Simulation summary

rVV10 run on triclinic C₃₀H₂₀OTe (space group P-1) (remark: doubtful) finished: orientationally averaged effective hole mass (harmonic average) = 3.100 m0
r²SCAN run on tetragonal Sr₃In₂Cu₂O₅Se₂ (space group I4/mmm) finished: orientationally averaged effective hole mass (harmonic average) = 0.662 m0
SCAN+rVV10 run on monoclinic InSH (space group Pm), +1% [001] uniaxial strain finished: orientationally averaged effective hole mass (harmonic average) = 2.495 m0
HSE run on triclinic C₁₀H₁₄O₄Pt (space group P-1), at a pressure of 3 GPa (remark: doubtful) finished: orientationally averaged effective hole mass (harmonic average) = 1.356 m0
HSE06+D3 run on face-centered cubic Ar, at a pressure of 3 GPa (remark: doubtful) finished: orientationally averaged effective hole mass (harmonic average) = 1.757 m0
GGA-PBEsol run on tetragonal BaTiSn₂O₆ (space group P4mm) (remark: doubtful) finished: orientationally averaged effective hole mass (harmonic average) = 0.815 m0
r2SCAN+D3(BJ) run on Te (space group P41) finished: orientationally averaged effective hole mass (harmonic average) = 0.379 m0, VRH shear modulus G = 13.40 GPa, isotropic Young's modulus in the Voigt–Reuss–Hill (VRH) scheme = 30.71 GPa, ν (Hill average) = 0.146 [experiment: Te (P3121): hole mass = 0.19 m_e, shear modulus = 16.7 GPa (polycrystal, 298 K), Young's modulus = 41 GPa; Te (hexagonal, P3121): Poisson's ratio = 0.33]
TASK run on monoclinic ScBr₂I (space group C2/m), (001) plane strained biaxially by -1.2% (remark: doubtful) finished: orientationally averaged effective hole mass (harmonic average) = 0.969 m0
GGA-PBEsol run on KRhSe2 (space group R-3m), +2% uniaxial strain along [0001], other dimensions held finished: orientationally averaged effective hole mass (harmonic average) = 1.172 m0, strain energy = 1.647 meV per atom, applied uniaxial stress (σ > 0 for tension) = 1.293 GPa
LDA run on α-GeS, strained +5.4% in shear between [010] and [001] finished: orientationally averaged effective hole mass (harmonic average) = 1.075 m0 [experiment: unstrained GeS (orthorhombic layered, Pnma): hole mass = 1.59 m_e (along b, 77 K, ARPES)]
r²SCAN run on Cd2Be3S5 (space group I-4m2) finished: orientationally averaged effective hole mass (harmonic average) = 0.512 m0
LDA run on cubic SrTiO₃ (space group Pm-3m) (remark: doubtful) finished: orientationally averaged effective hole mass (harmonic average) = 1.100 m0
rev-vdW-DF2 run on h-BN, (0001) plane strained biaxially by -3% (remark: doubtful) finished: orientationally averaged effective hole mass (harmonic average) = 0.938 m0
r²SCAN run on tetragonal ZrO₂ (space group P4₂/nmc), strained +0.75% in shear between [001] and [110] (remark: doubtful) finished: orientationally averaged effective hole mass (harmonic average) = 1.520 m0
r2SCAN+rVV10 run on triclinic C₇H₁₆F₃NO₃S (space group P-1), at a pressure of 1 GPa (remark: doubtful: the cell isn't fully relaxed) finished: orientationally averaged effective hole mass (harmonic average) = 9.056 m0
GGA-PBEsol run on orthorhombic Zn₃SSeTe (space group Imm2), +1.5% [010] uniaxial strain finished: orientationally averaged effective hole mass (harmonic average) = 0.233 m0, strain energy = 1.128 meV per atom, applied uniaxial stress (σ > 0 for tension) = 1.132 GPa
MS2 run on monoclinic Ca₃WO₆ (space group P2₁/c) (remark: doubtful) finished: orientationally averaged effective hole mass (harmonic average) = 4.311 m0
r2SCAN+rVV10 run on monoclinic PbGeBr₄ (space group P2/m) finished: orientationally averaged effective hole mass (harmonic average) = 1.017 m0, total-energy difference E − E_C2 = 9.48 meV per atom
GGA-PBEsol run on orthorhombic In₂O₃ (space group Cmcm) finished: orientationally averaged effective hole mass (harmonic average) = 2.581 m0
r²SCAN run on SrPbMo2O8 (space group I-4), on the lattice of CaPbMo2O8 finished: orientationally averaged effective hole mass (harmonic average) = 1.684 m0
BLYP run on Cd3SbBr3 (space group Pm) finished: orientationally averaged effective hole mass (harmonic average) = 0.152 m0, VRH shear modulus G = 5.16 GPa, isotropic Young's modulus in the Voigt–Reuss–Hill (VRH) scheme = 13.61 GPa, ν (Hill average) = 0.318, polycrystalline longitudinal sound velocity = 2.214 km/s
GGA-PBEsol run on monoclinic HfWO₅ (space group C2/m), +1% [001] uniaxial strain finished: orientationally averaged effective hole mass (harmonic average) = 2.144 m0, strain energy = 0.573 meV per atom, applied uniaxial stress (σ > 0 for tension) = 1.377 GPa
r2SCAN+D3(BJ) run on orthorhombic C₆H₆O₇ (space group P2₁2₁2₁) finished: orientationally averaged effective hole mass (harmonic average) = 7.377 m0
rev-vdW-DF2 run on triclinic C₇H₉NO₂S (space group P1), at a pressure of 3 GPa (remark: doubtful) finished: orientationally averaged effective hole mass (harmonic average) = 2.413 m0